| formula | space group | case | functional | remark | result | lab value |
|---|---|---|---|---|---|---|
| SiO2 | Pna21 | (010) surface, 10.6 Å film | SevenNet-0 (machine-learned potential) | - | surface energy 1.9 J/m2 | SiO2 (phase not stated): mean surface energy = 0.2577 J/m² (powder, filler surface in air, sum of dispersion and polar components, gravimetric wetting measurement) |
| ordered In0.75Ga0.25P | Amm2 | Al atom occupying a Ga lattice site (AlGa), 1 of 4 replaced | r2SCAN | - | calculated widest gap near the Fermi level 1.198 eV; calculated gap between filled and empty levels 1.198 eV | In0.75Ga0.25P (P63mc): band gap = 1.6 eV (nanostructure, 10 K, photoluminescence assigned to band-to-band emission) |
| Na2SiO3 | Cmc21 | Zn atom occupying a Na lattice site (ZnNa), 12.5% Zn substitution | HSEsol | - | calculated widest gap near the Fermi level 4.226 eV; calculated gap between filled and empty levels 0.000 eV | - |
| Si3C2Ge | I-4m2 | (100) surface, 8.2 Å film | SevenNet-l3i5 (machine-learned potential) | - | surface energy 1.3 J/m2 | - |
| β-Ge3N4 | - | (0001) face, d_slab = 4.7 Å | HSE06@PBE | - | calculated band gap 1.3 eV | - |
| cubic diamond (C) | - | (110) face, 8.8 Å slab, dangling bonds saturated with H | r2SCAN+D3(BJ)-ATM | - | ionization energy 3.1 eV | - |
| zinc-blende HgSe | F-43m | - | r2SCAN+D3(BJ)-ATM | doubtful | shear modulus (Hill average) 12.13 GPa; Young's modulus (Hill average) 33.79 GPa; elastic constant C11 60.07 GPa; elastic constant C12 48.41 GPa; elastic constant C44 19.73 GPa; Poisson's ratio (Hill average) 0.392 | shear modulus = 14.8 GPa (isotropic average of measured elastic constants), C11 = 61 GPa (cubic), C12 = 44 GPa (cubic), C44 = 22.01 GPa (300 K, 10 MHz ultrasonic pulse-echo), Poisson's ratio = 0.361 (isotropic average of measured elastic constants) |
| Au3NbSe4 | P-43m | - | r2SCAN | - | formation energy -0.4 eV/atom | - |
| cubic perovskite CsCaCl3 | Pm-3m | - | PBEsol | - | mean electronic relative permittivity 2.747; long-wavelength refractive index (mean over directions) 1.657; birefringence (extraordinary less ordinary index) 0.000 | refractive index = 1.603 (at 589 nm) |
| Ga2InP3 | P3m1 | Ti atom occupying a Ga lattice site (TiGa) (site 1 of 2), 1 of 8 replaced | B3LYP | doubtful | calculated widest gap near the Fermi level 0.699 eV; net spin moment of the cell 1 μB; largest spin moment on one atom 0.744 μB | - |
| ordered GaTe0.25Se0.75 | P3m1 | - | r2SCAN+D3(BJ) | - | lattice constant a 3.839 Å; lattice constant c 16.32 Å | - |
| Bi3Sb | Cm | (010) face, d_slab = 9.1 Å | PBE | - | ionization energy 4.3 eV | - |
| In3GaN4 | Pm-3m | - | PBEsol | - | density 8.185 g/cm³; mean distance to the nearest neighbour 2.285 Å; lattice constant a 4.569 Å; mean distance from Ga to its 6 nearest neighbours 2.285 Å; mean distance from In to its 6 nearest neighbours 2.285 Å | - |
| ordered In0.5Al0.5N | P3m1 | (11-20) face, d_slab = 9.9 Å | HSE06@PBE | - | calculated band gap 2.1 eV | In0.5Al0.5N (alloy, wurtzite, P63mc): optical gap = 2.56 eV (film, sputtered on sapphire, degenerate n-type 10^20-10^21 cm-3, Burstein-Moss shifted) |
| Bi2O2Se | I4/mmm | (100) face, d_slab = 5.8 Å | PW91 | - | work function 4.2 eV | - |
| Li2TaNbO6 | R-3 | (11-20) face, d_slab = 10.4 Å | WC | doubtful: it includes the strain energy of another functional's geometry | surface energy 1.2 J/m2 | - |
| BiSb5Se3Te6 | Cm | two-dimensional crystal, layer number N = 1 | revPBE+D3(BJ) | - | ionization energy 4.9 eV | - |
| In3P2Sb | Imm2 | (100) surface, 8.7 Å film | PBE | - | mean distance to the nearest neighbour 2.609 Å; distance between the film's outermost nuclei 7.565 Å; shortest distance between two atoms 2.547 Å | - |
| CSi3 | P3m1 | As atom occupying a C lattice site (AsC) (site 1 of 2), 1 of 8 replaced | PBEsol | doubtful: it includes the strain energy of another functional's geometry | substitution energy 0.1 eV | - |
| In3AsSb2 | P3m1 | (11-20) surface, 6.8 Å film | PBE | - | calculated smallest direct gap 0.582 eV | - |
| NiAs-type CrTe | - | - | r2SCAN | - | density of states within about 0.4 eV of the Fermi level 0.453 states/eV per atom; spin polarisation near the Fermi level 53.57 %; largest spin moment on one atom 3.671 μB | ordered moment = 2.45 μB (NiAs type, for Cr) |
| ScBiO2S | Cmcm | - | PBEsol | - | density 6.701 g/cm³; mean distance to the nearest neighbour 2.302 Å; lattice constant a 5.262 Å; lattice constant b 11.49 Å; lattice constant c 5.212 Å; mean distance from Bi to its 4 nearest neighbours 2.308 Å | - |
| ferroelectric LiNbO3 | - | - | PBEsol | - | lattice constant a 5.133 Å; lattice constant c 13.81 Å; density 4.673 g/cm³; mean distance to the nearest neighbour 1.917 Å; shortest distance between two atoms 1.884 Å | a = 5.147, c = 13.856 Å (trigonal R3c, 298 K), density = 4.63 g/cm³ (single crystal) |
| LaAlO3 | Cmcm | neutral Al vacancy (site 1 of 2), 30-atom cell | PBEsol | - | mean outward shift of the defect site's first shell of neighbours 0.059 Å; largest shift of a host atom 0.174 Å | - |